DFT results

| compound | space group | case | functional | remark | result | experiment |
|---|---|---|---|---|---|---|
| YScInN3 | Imm2, No. 44 | - | HSE | - | theoretical smallest direct gap 2.722 eV | - |
| Ag6CdAl | P4/mmm, No. 123 | - | HSE | - | energy of formation -0.06 eV/atom | - |
| TaAs2 | C2/m | - | AK13 | - | reflectance at 589 nm 47.60 %; refractive index at 589 nm 4.700; extinction coefficient at 589 nm 1.841; refractive index at 193 nm 1.705; extinction coefficient at 193 nm 2.758 | - |
| LaZnAl | P6_3mc, No. 186 | - | BLYP | - | theoretical band gap 0.00 eV | - |
| ScTi2NiO6 | R3 | - | PBEsol+SOC | - | net moment 0.10 μB/atom | - |
| LaScO | P4/nmm, No. 129 | in the unit cell of LaAlO | TM | - | density of states within about 0.2 eV of the Fermi level 1.181 states/eV per atom | - |
| Pt2Co7Ni | P3m1 | at 20 GPa | r²SCAN | - | theoretical band gap 0.00 eV | - |
| cubic perovskite strontium hafnate | - | starting from the Pm-3m structure | SevenNet-0 (machine-learned potential) | - | volume 14.2 Å³/atom | - |
| Hf2TaNbCr8 | P-4m2, No. 115 | - | MACE-MPA-0 (machine-learned potential) | - | volume 14.6 Å³/atom | - |
| TaTiAl10 | R-3, No. 148 | -1.5% (11-20) biaxial strain | MACE-MPA-0 (machine-learned potential) | - | energy relative to the unstrained cell 5.365 meV/atom; mean in-plane stress, positive in tension -3.750 GPa | - |
| Co2RhAl | P4/mmm, No. 123 | - | HSE | - | energy of formation -0.55 eV/atom | - |
| Mg2HgSSe2 | Cmc2_1, No. 36 | in the unit cell of Cd2HgSSe2 | HSE | - | theoretical smallest direct gap 2.266 eV; hole mass (harmonic mean over directions) 0.497 m_e | - |
| nitrogen dioxide (NO2) | P-1, No. 2 | at 6 GPa | r²SCAN+rVV10 | - | theoretical band gap 2.48 eV | - |
| C24H12Cl4N4O2S8 | P-1 | at 1 GPa | mBEEF | - | theoretical band gap 0.00 eV | - |
| Sr2BiNbO6 | C2/m, No. 12 | - | SevenNet-0 (machine-learned potential) | - | shear modulus (Hill average) 45.77 GPa; Young's modulus (Hill average) 122.5 GPa; Poisson's ratio (Hill average) 0.339; longitudinal speed of sound in a polycrystal 5.480 km/s; transverse speed of sound in a polycrystal 2.708 km/s; elastic Debye temperature 365.0 K | - |
| Sn4GeSi3 | P3m1, No. 156 | - | WC | - | density of states within about 0.2 eV of the Fermi level 0.263 states/eV per atom | - |
| SrB2S4 | R-3, No. 148 | - | DD-RSH-CAM | - | theoretical band gap 4.71 eV | - |
| Ba3ZnO4 | R-3c, No. 167 | - | PBEsol+D3(BJ) | doubtful: it includes the strain energy of another functional's geometry | energy of formation -2.40 eV/atom | - |
| Zn2GaAl | Pmma | - | HSE | doubtful: it includes the strain energy of another functional's geometry | energy of formation 0.05 eV/atom | - |
| RuRhAl | Cmcm, No. 63 | in the unit cell of RuCoAl | GGA-PBEsol | - | density of states within about 0.2 eV of the Fermi level 1.031 states/eV per atom | - |
| Sc5IrIn4 | P4/mmm, No. 123 | -0.5% (001) biaxial strain | r²SCAN | - | density of states within about 0.2 eV of the Fermi level 0.791 states/eV per atom; energy relative to the unstrained cell 0.216 meV/atom; mean in-plane stress, positive in tension -0.122 GPa | - |
| CaAgBi | P-6m2, No. 187 | in the unit cell of CaAgSb | r²SCAN | - | density of states within about 0.2 eV of the Fermi level 0.255 states/eV per atom | - |
| Pt3Ni3Ge4 | Cm, No. 8 | at 5 GPa | MACE-MPA-0 (machine-learned potential) | - | volume 14.5 Å³/atom | - |
| Mn2FeCoNi2 | P3m1 | on the lattice of Mn2FePtNi2 | r²SCAN | - | mean distance to the nearest neighbour 2.525 Å; mean distance from the Co site to its 14 nearest neighbours 2.726 Å | - |
| IrO2 | P42/mnm | +1.12% shear strain between [100] and [001] | r²SCAN+SOC | - | density of states within about 0.2 eV of the Fermi level 0.455 states/eV per atom; energy relative to the unstrained cell 0.481 meV/atom; shear stress 1.291 GPa | - |
| Ba4Mg3Zn | P4/mmm, No. 123 | -1.2% (001) biaxial strain | r²SCAN | - | density of states within about 0.2 eV of the Fermi level 0.818 states/eV per atom; energy relative to the unstrained cell 0.743 meV/atom; mean in-plane stress, positive in tension -0.286 GPa | - |
| GaAl7P2As6 | Pm, No. 6 | -2% (100) biaxial strain | GGA-PBEsol | - | hole mass (harmonic mean over directions) 0.259 m_e; energy relative to the unstrained cell 7.687 meV/atom; mean in-plane stress, positive in tension -2.788 GPa | - |
| PtPd4Ag3Au | Imm2 | - | r²SCAN | - | density of states within about 0.2 eV of the Fermi level 0.502 states/eV per atom | - |
| VAl8 | I4/mmm, No. 139 | - | TASK | - | density of states within about 0.2 eV of the Fermi level 0.431 states/eV per atom; spin polarisation near the Fermi level 8.99 %; largest spin moment on one atom 2.231 μB | - |
| HfZr2S5Te | P1, No. 1 | -1% (001) biaxial strain | HSE06+D3 | - | theoretical smallest direct gap 1.788 eV; hole mass (harmonic mean over directions) 0.365 m_e; energy relative to the unstrained cell 2.387 meV/atom; mean in-plane stress, positive in tension -1.470 GPa | - |
| Pt2Al | P6_3/mmc, No. 194 | - | r²SCAN | - | energy of formation -0.84 eV/atom | Pt2Al (Pmma): formation enthalpy = -264 kJ/mol (quoted from the de Boer 1988 and Pretorius 1991 compilations) |
| InGaBi2 | C2/m | - | SOGGA | - | density of states within about 0.2 eV of the Fermi level 0.396 states/eV per atom | - |